{"compound": "LaY2RhPd2Al3", "space_group": "Amm2", "system": "-3% uniaxial strain along [001]", "method": "r2SCAN", "distance from La to its farthest first-shell neighbor [Å]": 3.348}
{"compound": "MgMn2Rh3", "space_group": "P4/mmm", "method": "r2SCAN", "D(E) averaged from about 0.2 eV below to about 0.2 eV above EF [states/eV per atom]": 0.921, "spin polarization near the Fermi level [%]": 63.30, "maximum local spin moment [Bohr magnetons]": 3.742}
{"compound": "Y6FeBi2", "space_group": "P-62m", "method": "r2SCAN", "net spin moment [μB per atom]": 0.01}
{"compound": "ScSi2", "space_group": "Cmcm", "method": "vdW-DF3-opt2", "D(E) averaged from about 0.2 eV below to about 0.2 eV above EF [states/eV per atom]": 0.389}
{"compound": "Sr2Au2InGa5", "space_group": "C2", "method": "LDA", "remark": "doubtful: it includes the strain energy of another functional's geometry", "heat of formation [eV atom⁻¹]": -0.57}
{"compound": "VS", "space_group": "Pnma", "system": "-0.8% uniaxial strain along [100]", "method": "r2SCAN", "distance from V to its farthest first-shell neighbor [Å]": 2.521}
{"compound": "C2H4As4", "space_group": "Cc", "method": "TM", "remark": "doubtful: it includes the strain energy of another functional's geometry", "heat of formation [eV atom⁻¹]": 0.08}
{"compound": "MgAs4O8", "space_group": "P-1", "method": "r2SCAN+D3(BJ)", "average volume per atom [A^3/atom]": 13.6}
{"compound": "Ni2C", "space_group": "P42/mnm", "method": "PBEsol", "heat of formation [eV atom⁻¹]": 0.13}
{"compound": "CH7F5N6O2S", "space_group": "P-1", "method": "HSE06+D3(BJ)", "theoretical min. direct gap [eV]": 5.152}
{"compound": "La3YLu2O9", "space_group": "P3m1", "system": "+1.5% [0001] uniaxial strain, lateral dimensions fixed", "method": "PBE0", "theoretical min. direct gap [eV]": 6.299}
{"compound": "HfTa2WO10", "space_group": "P4", "system": "at 10 GPa", "method": "r2SCAN", "me* [mₑ]": 2.77}
{"compound": "C4H6I2N2Zn", "space_group": "Cmcm", "system": "at 2 GPa", "method": "sX-LDA", "theoretical min. direct gap [eV]": 4.522}
{"compound": "SrCaSe4", "space_group": "P4/nbm", "method": "r2SCAN", "heat of formation [eV atom⁻¹]": -1.52}
{"compound": "La4PtO8", "space_group": "Cmmm", "method": "HSE06", "average volume per atom [A^3/atom]": 14.4}
{"compound": "CoNi2Ga", "space_group": "P4/mmm", "method": "PBEsol+DMFT", "maximum dynamically screened moment of a d shell in the paramagnetic state [Bohr magnetons]": 0.871, "highest instantaneous on-site magnetic moment of the d electrons [Bohr magnetons]": 1.569, "quasiparticle mass enhancement factor m*/mb": 2.211}
{"compound": "Rb5LiSbAs", "space_group": "R3m", "system": "keeping the K5LiSbAs lattice", "method": "PBEsol", "hole conductivity effective mass (directional harmonic mean) [mₑ]": 1.079}
{"compound": "OF2", "space_group": "P42/mnm", "method": "RPA@r2SCAN", "E − E(Pnma) [meV atom⁻¹]": 718.6}
{"compound": "SnSe", "space_group": "Pm-3m", "method": "rSCAN", "average volume per atom [A^3/atom]": 24.5, "measured": "SnSe (Fm-3m): volume 27.27 Å³/atom (diffraction)"}
{"compound": "Nb2SSi", "space_group": "P63/mmc", "method": "PBEsol", "average volume per atom [A^3/atom]": 15.8}
{"compound": "C12H12N2Te2", "space_group": "P-1", "system": "at 6 GPa", "method": "r2SCAN+D3(BJ)", "remark": "without LO-TO splitting", "maximum zone-center phonon frequency (no LO-TO splitting) [cm⁻¹]": 3272}
{"compound": "SnGe2SSe5", "space_group": "Cm", "system": "(001) in-plane biaxial strain of +1.6%", "method": "HSE06+D3", "theoretical min. direct gap [eV]": 1.293, "E(ε) − E(0) [meV atom⁻¹]": 5.684, "average in-plane stress (tensile positive) [GPa]": 2.347}
{"compound": "hcp Cu", "space_group": "P63/mmc", "method": "PBEsol", "average volume per atom [A^3/atom]": 11.5, "measured": "Cu (Fm-3m): volume 11.83 Å³/atom (diffraction)"}
{"compound": "Ru7Ir", "space_group": "P4/mmm", "method": "LDA", "theoretical energy band gap [eV]": 0.00}